Calculated properties

According to hybrid DFT (HSE06), RbAsH (P$\bar{1}$) has a calculated band gap of 0.9 eV.
At the HISS level, Sc$_{2}$CuGa$_{3}$ (P3m1) shows a calculated band gap of 0.0 eV.
According to r2SCAN+D3(BJ), monoclinic copper germanium sulfide (Cc) (uniaxial strain ∥ [001]: +1.6%, transverse dimensions constant) has a calculated band gap of 0.4 eV. Experimentally, unstrained Cu2GeS3 (Cc) has a band gap of 1.59 eV (exciton photoluminescence).
At the WC level, CaRuPdIn (F$\bar{4}$3m) shows a calculated band gap of 0.0 eV.
According to hybrid DFT (HSE06), ordered Ti$_{0.5}$Zr$_{0.5}$O$_{2}$ (Pmc2$_{1}$) (with the lattice vectors of TiGeO$_{4}$) has a calculated band gap of 4.7 eV. When unstrained Ti0.5Zr0.5O2 (alloy, Pbcn) is measured, the band gap is 3.65 eV (diffuse reflectance at room temperature).
At the r2SCAN+D3(BJ) level, V$_{2}$MoTe$_{6}$ (C2/m) (uniaxial strain ε = -1.5% along [010]) shows a calculated band gap of 0.0 eV.
According to B3LYP+SOC, ScBS$_{3}$ (C2/m) has a calculated band gap of 2.5 eV.
According to GW (G0W0@HSE06), monoclinic zinc tungstate (uniaxial strain ∥ [001]: +2.4%, transverse dimensions constant) has a calculated band gap of 4.9 eV.
According to evGW@r2SCAN, ScYN$_{2}$ (P$\bar{3}$m1) has a calculated band gap of 0.7 eV.
At the r2SCAN+SOC level, Ti$_{2}$MoAlN$_{2}$ (Imm2) (at 8 GPa) shows a calculated band gap of 0.0 eV.
According to HISS, CdI2-type germanium diiodide (P$\bar{3}$m1) (under biaxial strain of +1.5% in the (0001) plane, other dimensions fixed) has a calculated band gap of 2.8 eV. In the lab, unstrained GeI2 (P-3m1) shows a band gap of 2.59 eV (optical measurement).
According to DD-RSH-CAM, Cs$_{2}$RbGaF$_{6}$ (Fm$\bar{3}$m) has a calculated band gap of 12.6 eV.